Calculated properties

| compound | symmetry | case | lab value | functional | remark | result |
|---|---|---|---|---|---|---|
| InGa3O6 | C2/c, No. 15 | - | - | r²SCAN | - | average volume per atom 11.4 Å^3/atom |
| SnP2O7 | R-3, No. 148 | (01-12) face | - | r²SCAN | - | valence band maximum below the vacuum level 8.34 eV |
| Cr2SiO4 | Fddd, No. 70 | - | volume 10.89 Å³/atom (diffraction) | r2SCANh | - | average volume per atom 10.9 Å^3/atom |
| ScCr2Zn | P4/nmm | compare: mixture | - | LDA against the same mixture relaxed again | - | energy above the competing phase assemblage in the local-density approximation 152 meV/atom |
| KZnGaP2 | I-4m2, No. 119 | - | - | r²SCAN | - | E_form -0.48 eV/atom |
| Cu5InTe4 | P-42m, No. 111 | - | - | r2SCAN+rVV10 | - | E_form 0.00 eV/atom |
| Nb2Mn2Si | C2/m, No. 12 | - | - | r²SCAN | the magnetic order is undecided | net magnetic moment μ 0.00 μB per atom |
| Sc3B4C | C2, No. 5 | - | - | r²SCAN | - | density ρ 3.72 g/cm3; cohesive energy 6.34 eV/atom; density of states at the Fermi energy 0.303 per eV per atom |